Calculated properties

Task: estimate the r2SCAN meta-GGA result for chalcopyrite zinc germanium phosphide (I-42d).
Answer: lattice parameter a 5.448 Å and length of lattice vector c 10.71 Å
Measurements on it find a = 5.465, c = 10.771 Å (chalcopyrite).

Q: What does r2SCAN meta-GGA give for pyrite-type magnesium ditelluride (Pa-3)?
A: The lattice parameter a is 7.079 Å, the calculated density is 5.233 g cm⁻³, the average distance from each atom to its closest neighbor is 2.832 Å and the min. internuclear distance is 2.766 Å.
When it is measured, a = 7.025 Å (diffraction).

Task: estimate the r2SCAN meta-GGA result for Fe substituting for Cu in Mg6Pd2Cu (P-3m1) (1 in 4).
Answer: lattice parameter a 4.596 Å, length of lattice vector c 8.572 Å, average distance from the impurity site to the 8 nearest atoms 2.755 Å and per-atom volume change ΔV/V<sub>0</sub> 0.161 %

Task: estimate the r2SCAN meta-GGA result for CaLa3Pt8 (Cm).
Answer: lattice parameter a 9.530 Å, lattice parameter b 5.502 Å and length of lattice vector c 9.535 Å

Task: estimate the GGA-PBEsol result for a (100) film of Rb3NiO2 (about 9 Å thick).
Answer: lattice parameter a 6.229 Å, lattice parameter b 7.251 Å, average distance from each atom to its closest neighbor 2.177 Å and thickness d from the bottommost to the topmost atom 7.244 Å

Task: estimate the r2SCAN meta-GGA result for orthorhombic PdZn<sub>5</sub> (Amm2).
Answer: lattice parameter a 4.300 Å, lattice parameter b 8.229 Å, length of lattice vector c 4.720 Å, calculated density 8.616 g cm⁻³, average distance from each atom to its closest neighbor 2.666 Å and average distance d<sub>avg</sub> from Pd to the 12 nearest atoms 2.701 Å

Task: estimate the r2SCAN meta-GGA result for trigonal Y<sub>3</sub>Sc<sub>2</sub>InN<sub>6</sub> (P-3m1).
Answer: lattice parameter a 3.353 Å and length of lattice vector c 16.28 Å

Task: estimate the r2SCAN meta-GGA result for P substituting for Se in Sc5CSe4 (I4/m) (1 in 12).
Answer: lattice parameter a 8.416 Å, length of lattice vector c 5.342 Å, average distance from the impurity site to the 6 nearest atoms 2.631 Å and per-atom volume change ΔV/V<sub>0</sub> -0.568 %

Q: What does GGA-PBEsol give for tetragonal Sc<sub>5</sub>Ir<sub>4</sub>Ga (P4/mmm)?
A: The lattice parameter a is 3.209 Å and the length of lattice vector c is 16.12 Å.

Q: What does r2SCAN+rVV10 give for Ge4SSe3 (Pm)?
A: The lattice parameter a is 9.030 Å, the lattice parameter b is 3.752 Å and the length of lattice vector c is 11.77 Å.

Task: estimate the r2SCAN meta-GGA result for LuScB2O6 (R-3).
Answer: lattice parameter a 4.838 Å and length of lattice vector c 15.72 Å

Q: What does r2SCAN meta-GGA give for monoclinic Ti<sub>2</sub>NbCo<sub>6</sub>Pt<sub>3</sub> (Pm)?
A: The lattice parameter a is 5.231 Å, the lattice parameter b is 3.698 Å and the length of lattice vector c is 8.248 Å.

Task: estimate the r2SCAN meta-GGA result for gold substituting for zinc in Ge2Hf2PdZn (Pmc2_1) (1/4 substitution).
Answer: lattice parameter a 3.957 Å, lattice parameter b 7.746 Å, length of lattice vector c 6.605 Å, average distance from the impurity site to the 4 nearest atoms 2.607 Å and per-atom volume change ΔV/V<sub>0</sub> 0.771 %

Task: estimate the r2SCAN meta-GGA result for Si<sub>Al</sub> in purple gold (AuAl<sub>2</sub>) (1 in 16).
Answer: lattice parameter a 5.995 Å, average distance from the impurity site to the 4 nearest atoms 2.576 Å and per-atom volume change ΔV/V<sub>0</sub> -0.567 %

Task: estimate the r2SCAN meta-GGA result for rhombohedral Y<sub>2</sub>Rh<sub>3</sub>Ge (R-3m).
Answer: lattice parameter a 5.571 Å and length of lattice vector c 11.82 Å
In experiments on it, a = 5.552, c = 11.82 Å (X-ray diffraction).

Task: estimate the r2SCAN meta-GGA result for monoclinic Be<sub>2</sub>Ge<sub>2</sub>PAs<sub>3</sub> (C2).
Answer: lattice parameter a 11.98 Å, lattice parameter b 5.350 Å, length of lattice vector c 5.342 Å and conventional unit cell angle β 116.4 degrees